[SevenNet-0 (machine-learned potential)] V3Pd6Zn2Cd in Cmmm: shear modulus (Hill average) = 39.45 GPa, Young's modulus (Hill average) = 109.5 GPa, highest zone-centre vibration of the computed cell = 245.7 cm⁻¹, energy of mixing from VPd2Zn and VPd2Cd in the P4/mmm structure = 4.626 meV/atom, Poisson's ratio (Hill average) = 0.388, longitudinal speed of sound in a polycrystal = 4.779 km/s
[GGA-PBEsol] GaAl₂P₃ in C222₁: shear modulus (Hill average) = 47.99 GPa, Young's modulus (Hill average) = 121.5 GPa, Poisson's ratio (Hill average) = 0.266, Vickers hardness (empirical estimate) = 7.247 GPa, longitudinal speed of sound in a polycrystal = 7.144 km/s
[PET-OMAD-S (machine-learned potential)] CuInS₂ in R3m: shear modulus (Hill average) = 21.08 GPa, Young's modulus (Hill average) = 57.22 GPa, elastic constant C11 = 110.9 GPa, elastic constant C12 = 56.11 GPa, elastic constant C13 = 37.32 GPa, elastic constant C33 = 116.9 GPa
[Stillinger-Weber (force field)] ordered Hg₀.₅Zn₀.₅S in P3m1: shear modulus (Hill average) = 28.11 GPa, Young's modulus (Hill average) = 76.12 GPa, elastic constant C11 = 130.3 GPa, elastic constant C12 = 67.39 GPa, elastic constant C13 = 63.97 GPa, elastic constant C33 = 130.2 GPa
[SevenNet-l3i5 (machine-learned potential)] CsRbOsO₂F₄ in Cm: shear modulus (Hill average) = 6.94 GPa, Young's modulus (Hill average) = 18.33 GPa, highest zone-centre vibration of the computed cell = 902.2 cm⁻¹, energy of mixing from Rb2OsO2F4 and Cs2OsO2F4 in the C2/m structure = 4.565 meV/atom, Poisson's ratio (Hill average) = 0.321, longitudinal speed of sound in a polycrystal = 2.286 km/s
[SevenNet-0 (machine-learned potential)] SrPt₃Ag₂ in P6/mmm: shear modulus (Hill average) = 44.71 GPa, Young's modulus (Hill average) = 120.1 GPa, elastic constant C11 = 192.1 GPa, elastic constant C12 = 92.89 GPa, elastic constant C13 = 88.05 GPa, elastic constant C33 = 230.6 GPa
[PET-OMat-S (machine-learned potential)] Mg₃BN₃ in P4/mmm: shear modulus (Hill average) = 54.80 GPa, Young's modulus (Hill average) = 141.1 GPa, elastic constant C11 = 243.6 GPa, elastic constant C12 = 27.93 GPa, elastic constant C13 = 56.55 GPa, elastic constant C33 = 226.8 GPa
[MACE-MPA-0 (machine-learned potential)] Y₂NiN₂ in I4/mmm: shear modulus (Hill average) = 81.02 GPa, Young's modulus (Hill average) = 205.3 GPa, elastic constant C11 = 278.0 GPa, elastic constant C12 = 87.83 GPa, elastic constant C13 = 76.24 GPa, elastic constant C33 = 284.4 GPa
[MACE-MPA-0 (machine-learned potential)] ordered LaSb₀.₂P₀.₈ in Immm: shear modulus (Hill average) = 42.16 GPa, Young's modulus (Hill average) = 103.7 GPa, Poisson's ratio (Hill average) = 0.229, longitudinal speed of sound in a polycrystal = 4.734 km/s, transverse speed of sound in a polycrystal = 2.806 km/s, elastic Debye temperature = 300.6 K
[revPBE0] Rb₃K₂AgBi₂ in R3̄m: shear modulus (Hill average) = 5.84 GPa, Young's modulus (Hill average) = 15.10 GPa, elastic constant C11 = 24.41 GPa, elastic constant C12 = 9.11 GPa, elastic constant C13 = 3.28 GPa, elastic constant C33 = 29.27 GPa
[PET-MAD-S 1.6 (machine-learned potential)] Hf₂MoCu in P4/mmm: shear modulus (Hill average) = 50.44 GPa, Young's modulus (Hill average) = 133.4 GPa, elastic constant C11 = 192.4 GPa, elastic constant C12 = 118.1 GPa, elastic constant C13 = 82.36 GPa, elastic constant C33 = 184.0 GPa
[MACE-MPA-0 (machine-learned potential)] Al₄NPSb₂ in Pm: shear modulus (Hill average) = 27.02 GPa, Young's modulus (Hill average) = 71.86 GPa, Poisson's ratio (Hill average) = 0.330, longitudinal speed of sound in a polycrystal = 5.273 km/s, transverse speed of sound in a polycrystal = 2.656 km/s, elastic Debye temperature = 319.0 K
[PET-OMat-S (machine-learned potential)] ZnY₂GeO₆ in R3̄: shear modulus (Hill average) = 50.69 GPa, Young's modulus (Hill average) = 133.9 GPa, elastic constant C11 = 249.5 GPa, elastic constant C12 = 134.8 GPa, elastic constant C13 = 52.23 GPa, elastic constant C33 = 181.5 GPa
[PET-OMAD-S (machine-learned potential)] NiO in P4₂/mmc: shear modulus (Hill average) = 55.83 GPa, Young's modulus (Hill average) = 153.4 GPa, elastic constant C11 = 285.0 GPa, elastic constant C12 = 101.3 GPa, elastic constant C13 = 179.5 GPa, elastic constant C33 = 433.8 GPa [observed: NiO (Fm-3m): shear modulus 84 GPa (298 K, fully dense), Young's modulus 231.9 GPa (single crystal, 298 K)]
[rVV10] ZrGeS₂Se₂ in P3̄m1: shear modulus (Hill average) = 17.99 GPa, Young's modulus (Hill average) = 46.28 GPa, elastic constant C11 = 111.6 GPa, elastic constant C12 = 35.41 GPa, elastic constant C13 = 11.24 GPa, elastic constant C33 = 38.49 GPa
[GGA-PBEsol] Rb₂CdZnF₆ in Fm3̄m: shear modulus (Hill average) = 29.74 GPa, Young's modulus (Hill average) = 78.19 GPa, elastic constant C11 = 121.7 GPa, elastic constant C12 = 44.53 GPa, elastic constant C44 = 24.97 GPa, Poisson's ratio (Hill average) = 0.315
[GGA-PBEsol] Rb₅NaO₂Te in P4/mmm: shear modulus (Hill average) = 7.30 GPa, Young's modulus (Hill average) = 19.38 GPa, elastic constant C11 = 33.00 GPa, elastic constant C12 = 8.28 GPa, elastic constant C13 = 14.47 GPa
[MACE-MPA-0 (machine-learned potential)] Ba₂AlAsO₆ in Fm3̄m: shear modulus (Hill average) = 76.29 GPa, Young's modulus (Hill average) = 196.9 GPa, elastic constant C11 = 190.7 GPa, elastic constant C12 = 139.4 GPa, elastic constant C44 = 152.0 GPa, Poisson's ratio (Hill average) = 0.290
[PET-OMat-S (machine-learned potential)] Hg3Se2Te in P3m1: shear modulus (Hill average) = 13.82 GPa, Young's modulus (Hill average) = 36.91 GPa, elastic constant C11 = 60.61 GPa, elastic constant C12 = 26.96 GPa, elastic constant C13 = 23.84 GPa, elastic constant C33 = 65.40 GPa
[GGA-PBEsol] Ba2SrPbTe2S2 in P2/m: shear modulus (Hill average) = 22.62 GPa, Young's modulus (Hill average) = 57.37 GPa, highest zone-centre vibration of the computed cell = 176.2 cm⁻¹, Poisson's ratio (Hill average) = 0.268, longitudinal speed of sound in a polycrystal = 3.622 km/s, transverse speed of sound in a polycrystal = 2.038 km/s
[SevenNet-l3i5 (machine-learned potential)] Ta₂CuAl in I4/mmm: shear modulus (Hill average) = 46.36 GPa, Young's modulus (Hill average) = 127.1 GPa, elastic constant C11 = 193.7 GPa, elastic constant C12 = 149.4 GPa, elastic constant C13 = 141.3 GPa, elastic constant C33 = 223.9 GPa
[MACE-MPA-0+D3(BJ) (machine-learned potential)] GaAlSe₃ in Cmc2₁: shear modulus (Hill average) = 19.74 GPa, Young's modulus (Hill average) = 49.85 GPa, Poisson's ratio (Hill average) = 0.262
[GGA-PBEsol] PbMgSnSe3 in Imm2: shear modulus (Hill average) = 26.95 GPa, Young's modulus (Hill average) = 69.75 GPa, Poisson's ratio (Hill average) = 0.294, longitudinal speed of sound in a polycrystal = 3.791 km/s, transverse speed of sound in a polycrystal = 2.048 km/s
[PET-OMat-S (machine-learned potential)] TaRhPtZn in I4̄m2: shear modulus (Hill average) = 77.24 GPa, Young's modulus (Hill average) = 207.0 GPa, elastic constant C11 = 260.2 GPa, elastic constant C12 = 197.8 GPa, elastic constant C13 = 169.1 GPa, elastic constant C33 = 355.4 GPa
[GGA-PBEsol] Mg₂HgCd₃S₃Te₃ in P31m: shear modulus (Hill average) = 13.93 GPa, Young's modulus (Hill average) = 38.03 GPa, highest zone-centre vibration of the computed cell = 350.7 cm⁻¹, energy of mixing from MgCdSTe and HgCdSTe in the P3m1 structure = 0.448 meV/atom, Poisson's ratio (Hill average) = 0.365, longitudinal speed of sound in a polycrystal = 3.580 km/s
[GGA-PBEsol] SrGeSO₆ in P312: shear modulus (Hill average) = 65.11 GPa, Young's modulus (Hill average) = 167.1 GPa, elastic constant C11 = 293.4 GPa, elastic constant C12 = 117.3 GPa, elastic constant C13 = 58.39 GPa
[PET-OMat-S (machine-learned potential)] TiMnRhGe in F4̄3m: shear modulus (Hill average) = 102.7 GPa, Young's modulus (Hill average) = 261.3 GPa, elastic constant C11 = 338.5 GPa, elastic constant C12 = 117.2 GPa, elastic constant C44 = 97.77 GPa, Poisson's ratio (Hill average) = 0.272
[SevenNet-0 (machine-learned potential)] Nb2Pb in I4/mmm: shear modulus (Hill average) = 36.11 GPa, Young's modulus (Hill average) = 98.98 GPa, elastic constant C11 = 164.8 GPa, elastic constant C12 = 125.7 GPa, elastic constant C13 = 106.3 GPa, elastic constant C33 = 149.3 GPa
[MACE-MPA-0 (machine-learned potential)] CoNi3 in R-3m: shear modulus (Hill average) = 101.5 GPa, Young's modulus (Hill average) = 263.0 GPa, elastic constant C11 = 374.1 GPa, elastic constant C12 = 147.3 GPa, elastic constant C13 = 121.2 GPa, elastic constant C33 = 397.6 GPa
[rVV10] ScIn₂SbTe₆ in Pm: shear modulus (Hill average) = 13.28 GPa, Young's modulus (Hill average) = 34.86 GPa, Poisson's ratio (Hill average) = 0.313, hole mass (harmonic mean over directions) = 0.264 m_e
[PET-OMAD-S (machine-learned potential)] Sc₄RuIr₃ in Im3̄m: shear modulus (Hill average) = 77.82 GPa, Young's modulus (Hill average) = 200.9 GPa, highest zone-centre vibration of the computed cell = 286.0 cm⁻¹, energy of mixing from ScIr and ScRu in the Pm-3m structure = -35.05 meV/atom, Poisson's ratio (Hill average) = 0.291, longitudinal speed of sound in a polycrystal = 4.879 km/s
[rVV10] Ge₂S₃ in R3̄: shear modulus (Hill average) = 19.34 GPa, Young's modulus (Hill average) = 49.91 GPa, elastic constant C11 = 94.94 GPa, elastic constant C12 = 48.70 GPa, elastic constant C13 = 26.87 GPa [observed: Ge2S3 (amorphous): shear modulus 10.46 GPa (glass, listed for glass transition range)]